{"compound": "Cd1 Ge1 Mg1 O6 Sn1", "space_group": "No. 146", "system": "-1% uniaxial strain along [1-100]", "method": "HSE06@PBE", "theoretical minimum direct band gap [eV]": 3.252}
{"compound": "ordered Ge1.5Si1.5N4", "space_group": "No. 166", "method": "PBE+D2", "remark": "doubtful: it includes the strain energy of another functional's geometry", "ΔE_f [eV/atom]": -0.51}
{"compound": "Mn1 Na1 O4 Pb1", "space_group": "No. 63", "method": "PBE+U", "net magnetization [Bohr magnetons per atom]": 0.29}
{"compound": "Cu1 Li2 Sb1", "space_group": "No. 216", "method": "revPBE", "remark": "without LO-TO splitting", "maximum zone-center phonon frequency (no LO-TO splitting) [cm⁻¹]": 343}
{"compound": "Fe2Ag3Cu2Ga", "space_group": "Pmmm", "method": "PET-OMat-S (machine-learned potential)", "ΔE_f [eV/atom]": 0.23}
{"compound": "Pb4 S1 Se1 Te2", "space_group": "No. 25", "method": "r2SCAN", "lattice parameter along the a axis [Å]": 4.439, "b [Å]": 6.360, "c [Å]": 8.935, "theoretical density [g/cm3]": 7.867, "average nearest-neighbor distance [Å]": 3.067, "shortest Se–X distance (X in the first shell) [Å]": 3.038}
{"compound": "ordered Zr0.5Hf0.5O2", "space_group": "No. 88", "method": "HSE06", "theoretical VBM–CBM gap [eV]": 5.97}
{"compound": "ScCu2InO4", "space_group": "P2/m", "system": "+0.5% biaxial strain in the (001) plane", "method": "SevenNet-0 (machine-learned potential)", "strain energy per atom [meV/atom]": 0.404, "mean in-plane stress (negative in compression) [GPa]": 0.945}
{"compound": "Mn2P2S3Se3", "space_group": "Cm", "system": "-1.5% biaxial strain in the (001) plane, other dimensions held", "method": "PBE0", "net magnetization [Bohr magnetons per atom]": 0.00}
{"compound": "hexagonal close-packed aluminium", "system": "+4.5% shear strain between [1-100] and [11-20]", "method": "PBE", "remark": "without LO-TO splitting", "maximum zone-center phonon frequency (no LO-TO splitting) [cm⁻¹]": 309}
{"compound": "Co1 O6 Sr2 V1", "space_group": "No. 123", "method": "PET-OMat-S (machine-learned potential)", "isotropic shear modulus μ (Hill approximation) [GPa]": 78.10, "isotropic Young's modulus in the Voigt–Reuss–Hill (VRH) scheme [GPa]": 193.5, "elastic modulus C11 [GPa]": 234.7, "elastic modulus C12 [GPa]": 109.7, "elastic modulus C13 [GPa]": 77.44, "elastic modulus C33 [GPa]": 151.2}
{"compound": "Al1 Cd1 In1 O4", "space_group": "No. 160", "system": "at 10 GPa", "method": "PBE", "lattice parameter along the a axis [Å]": 3.282, "c [Å]": 26.95, "theoretical density [g/cm3]": 6.308, "average nearest-neighbor distance [Å]": 1.979, "shortest Al–X distance (X in the first shell) [Å]": 1.828, "longest Al–neighbour distance in the first coordination sphere [Å]": 1.895}
{"compound": "divanadium pentoxide", "space_group": "No. 10", "system": "at 5 GPa", "method": "r²SCAN+rVV10", "theoretical minimum direct band gap [eV]": 2.014, "measured": "V2O5 (Pmmn) at ambient pressure: smallest direct gap 2.3 eV (powder, diffuse reflectance)"}
{"compound": "6H-carborundum", "space_group": "No. 186", "system": "started as P63mc", "method": "rev-vdW-DF2", "energy difference ΔE with respect to the R3m phase [meV/atom]": -770.1}
{"compound": "yttrium orthoniobate", "space_group": "No. 115", "method": "PBE", "remark": "doubtful: it includes the strain energy of another functional's geometry", "ΔE_f [eV/atom]": -2.99}
{"compound": "Ca2 Hf1 O6 Sn1", "space_group": "No. 38", "method": "PBE", "theoretical minimum direct band gap [eV]": 2.922}